Calculated properties

ScAlN2 [R-3m], +3% biaxial strain in the (0001) plane, other dimensions held by r2SCAN-L -> computed smallest valence-to-conduction band gap at the same k-point 1.944 eV
Pb3CdSnS5 [R3m, no. 160] by PBEsol -> cell volume per atom 24.0 A^3/atom
TiV [Pm-3m, no. 221] by r2SCAN (remark: not the ground state; doubtful) -> bulk modulus B 144 GPa
V3Ru [Immm, no. 71] by optPBE-vdW -> cell volume per atom 13.4 A^3/atom
ScRhSe [F-43m, no. 216] by PBEsol -> bulk modulus B 127 GPa
LaMo2Sn2C [P4/mmm, no. 123] by PBEsol -> average DOS within approximately ±0.2 eV of the Fermi level 0.651 states/eV per atom, GH 78.26 GPa, Hill-averaged Young's modulus 199.3 GPa, C11 308.2 GPa, C12 70.55 GPa, C13 93.91 GPa
BaPbBiTaO6 [Cm, no. 8] by HSE06 (remark: doubtful: this method may have relaxed the cell to another structure than the given one) -> computed Eg 3.72 eV
Cd4SSeTe2 [P-42m, no. 111] by LDA -> C13 45.13 GPa, C33 63.77 GPa, C44 20.78 GPa, Poisson's ratio (Hill) 0.363, polycrystalline longitudinal sound velocity 3.564 km/s, transverse sound velocity vt of the polycrystalline aggregate 1.654 km/s
PtTe5 [P2/m, no. 10] by PBEsol -> cell volume per atom 28.2 A^3/atom
Au2SrSnCl6 [R-3] by MACE-MPA-0 (machine-learned potential) (remark: doubtful: it relaxed to a cell whose proportions differ from the given one's by over 8%) -> Γ-point frequency of the computational cell's topmost phonon branch 231.2 1/cm
Al3BSbAs3 [Amm2, no. 38] by LDA -> reciprocal of the direction-averaged inverse hole effective mass 0.230 mₑ, Γ-point frequency of the computational cell's topmost phonon branch 552.1 1/cm, ΔE_mix vs. Amm2 Al3BSb4 and Amm2 Al3BAs4 -45.52 meV atom⁻¹
CdZnIn4O8 [R3m, no. 160], -0.8% biaxial strain parallel to (0001) by PBEsol -> computed smallest valence-to-conduction band gap at the same k-point 0.411 eV
Cd2BrCl5 [C2] by PBEsol -> computed Eg 2.63 eV
HfZr2PbO8 [I-42m, no. 121], external pressure of 2.5 GPa by r2SCAN -> computed smallest valence-to-conduction band gap at the same k-point 2.724 eV
SrRu2SiP [I4mm] by HSE06 -> computed Eg 0.00 eV
rhombohedral ZnIn2S4 [R3m], +1% biaxial strain in the (0001) plane by r2SCAN+D3(BJ)-ATM -> computed smallest valence-to-conduction band gap at the same k-point 0.578 eV [observed: unstrained ZnIn2S4 (R3m): band gap 2.99 eV (single crystal, 91 K, optical absorption)]
Al8P3As4Sb [Pm, no. 6] by PET-OMat-S+D3(BJ) (machine-learned potential) -> cell volume per atom 22.5 A^3/atom
ThCr2Si2-type SrCo2Si2 [I4/mmm, no. 139] by r2SCAN -> e-ph resistivity at room temperature (I ∥ ab) 17.85 μΩ·cm, phonon-limited resistivity along the c axis at room temperature 11.99 μΩ·cm, electron-phonon coupling constant λ 0.179, electron mean free path at room temperature 13.70 nm
Zr2PdBi3 [P-4m2, no. 115] by r2SCAN -> average DOS within approximately ±0.2 eV of the Fermi level 0.538 states/eV per atom
Mg2Hg5S7 [R3m, no. 160], sheared by +3% between the [0001] and [1-100] axes by PBEsol -> strain energy per atom 0.973 meV atom⁻¹, shear component of the stress tensor 0.427 GPa
SrAg3Ga [I4mm] by optB86b-vdW (remark: doubtful: it includes the strain energy of another functional's geometry) -> formation energy per atom -0.23 eV per atom
NaTlS2 [P-6m2, no. 187] by SCAN+rVV10 -> computed Eg 0.36 eV
Rb2CaMgSb2 [P-4m2] by r2SCANh -> computed Eg 2.04 eV
Ru3HgSiGe [I4/mmm, no. 139] by HSE06 -> bulk modulus B 218 GPa
TiPtNiZn [I-4m2] by PBEsol -> lowest optical-branch frequency at the BZ center (negative for an imaginary mode) 142.3 1/cm
In2GaNSb2 [P3m1, no. 156], +3% biaxial strain parallel to (11-20) by r2SCAN -> unit cell dimension a 4.217 Å, unit cell dimension c 10.78 Å, volumetric mass density 5.737 g/cm3, ⟨dNN⟩ 2.427 Å, minimum first-shell distance around Sb 2.600 Å, longest Sb–X distance (X = first-shell neighbor) 2.955 Å
LuAlTa2O8 [Cmmm, no. 65] by mBEEF (remark: doubtful) -> electron band mass 1.38 mₑ
ZrSnPtS6 [P3m1, no. 156], sheared by +2.25% between the [11-20] and [1-100] axes by rev-vdW-DF2 -> computed Eg 0.38 eV
Hf2Mn3Fe [R-3m] by SevenNet-l3i5 (machine-learned potential) -> bulk modulus B 154 GPa
SrCdSi [P63/mmc, no. 194], in the SrZnSi lattice by BEEF-vdW (remark: without LO-TO splitting) -> highest phonon wavenumber at q = 0 (without LO–TO splitting) 338 1/cm
ZrO2 [P42/nmc], +3% uniaxial strain along [100], other dimensions held by rigid-ion Morse (force field) (remark: doubtful) -> strain energy per atom 14.49 meV atom⁻¹, stress along the uniaxial loading direction (positive for tension) 13.51 GPa
CsK2Au3Bi2 [R-3m, no. 166] by r2SCAN (remark: without LO-TO splitting) -> highest phonon wavenumber at q = 0 (without LO–TO splitting) 158 1/cm